Simulation summary

| crystal | space group | case | method | remark | top optical phonon [cm-1] | measured |
|---|---|---|---|---|---|---|
| 4H-SiC | P63mc | at 3 GPa | GGA-PBE | without LO-TO splitting | 907 | SiC (3C (zinc blende), F-43m) at ambient pressure: highest zone-centre phonon 797.5 cm⁻¹ (292 K, FTIR reflectance) |
| zinc-blende indium phosphide | F-43m | uniaxially strained by +2% along [111], zero transverse strain | Vashishta (force field) | without LO-TO splitting | 307 | unstrained InP (zinc blende (B3), F-43m): highest zone-centre phonon 306.9 cm⁻¹ (confocal micro-Raman) |
| CdHgSTe | R3m | +3% biaxial strain in the (0001) plane, other dimensions held | PET-OMAD-S (machine-learned potential) | without LO-TO splitting | 241 | - |
| Al4S2SeTe | P3m1 | - | LDA | without LO-TO splitting | 468 | - |
| 3R-MoS2 | R3m | +1.5% biaxial strain in the (0001) plane | LDA | without LO-TO splitting | 463 | unstrained MoS2 (P63/mmc): highest zone-centre phonon 470 cm⁻¹ (300 K, infrared reflectivity) |
| AuGaSb | P4/nmm | - | MACE-MPA-0 (machine-learned potential) | without LO-TO splitting | 177 | - |
| kieserite (H2MgO5S) | - | - | r²SCAN | without LO-TO splitting | 3329 | highest zone-centre phonon 3367 cm⁻¹ (powder, 295 K, FTIR transmission in KBr) |
| AgCuCl2 | P-4m2 | - | PET-MAD-S 1.6+D3(BJ) (machine-learned potential) | without LO-TO splitting | 259 | - |
| ordered NiGe0.25Si0.75 | Pm | - | MACE-MPA-0 (machine-learned potential) | without LO-TO splitting | 360 | - |
| Co2Cu3Ni | P-3m1 | - | EAM (force field) | without LO-TO splitting | 254 | - |
| Pb3Si5 | Cm | - | PET-MAD-S 1.6 (machine-learned potential) | without LO-TO splitting | 489 | - |
| scandium aluminate | Cm | - | SevenNet-l3i5 (machine-learned potential) | without LO-TO splitting | 795 | - |